[vdW-DF2] beta-iron monoboride (space group Pnma, no. 62): Fe spin moment = 1.25 μ_B [experiment: ordered moment 1.1 μB (for Fe, 4 K, magnetisation)]
[r2SCANh] RbFeMo2O8 (rubidium iron molybdate) (space group P-3m1, no. 164): Fe spin moment = 4.04 μ_B [experiment: RbFeMo2O8 (P-3): ordered moment 3.9 μB (for Fe, 2 K, neutron diffraction)]